First-principles data

[PET-OMat-S (machine-learned potential)] V2Fe (P-3m1): formation energy = -0.16 eV atom⁻¹
[MACE-MPA-0+D3(BJ) (machine-learned potential)] Ge3As2P (C2/m), sheet, 1 layer: formation energy = 0.10 eV atom⁻¹
[PET-OMat-S (machine-learned potential)] BaSr3Sb4H4 (P1): formation energy = -0.61 eV atom⁻¹
[DFT-PBEsol] Sn5GeSi6C4 (Fmm2): formation energy = 0.57 eV atom⁻¹
[DFT-HSE06] Pd4Mg3Al (Im-3m) (remark: doubtful: it includes the strain energy of another functional's geometry): formation energy = -0.92 eV atom⁻¹
[MS-PBEl] TaSn2Se6 (C2/m) (remark: doubtful: it includes the strain energy of another functional's geometry): formation energy = -0.41 eV atom⁻¹
[SevenNet-0 (machine-learned potential)] LiMnCl3 (R-3): formation energy = -1.44 eV atom⁻¹
[DFT-PBEsol] Ba2SiSSe3 (P21/m): formation energy = -1.52 eV atom⁻¹
[TPSS] GeC2N4 (Pn-3m): formation energy = 0.27 eV atom⁻¹
[r²SCAN+D3(BJ)] RbLaSe2 (R-3m): formation energy = -2.11 eV atom⁻¹
[DFT-r2SCAN] Ta4V4Fe3Co (P4/nbm): formation energy = 0.09 eV atom⁻¹
[DFT-r2SCAN] HfVTa4Si4 (P4/m): formation energy = -0.61 eV atom⁻¹
[DFT-HSE06] Mg2MnI6 (P-31m), sheet, 1 layer (remark: doubtful: it includes the strain energy of another functional's geometry): formation energy = -1.19 eV atom⁻¹
[PBEsol+D3] CaLaSe2 (P4/mmm): formation energy = -2.00 eV atom⁻¹
[SevenNet-0 (machine-learned potential)] Sc2ZnAl3 (Pmm2): formation energy = -0.46 eV atom⁻¹
[DFT-r2SCAN] Cu2GeS3 (Fdd2): formation energy = -0.42 eV atom⁻¹; vs measured: Cu2GeS3 (Cc): formation enthalpy -213.7 kJ/mol (298 K, EMF with Cu4RbCl3I2 solid electrolyte)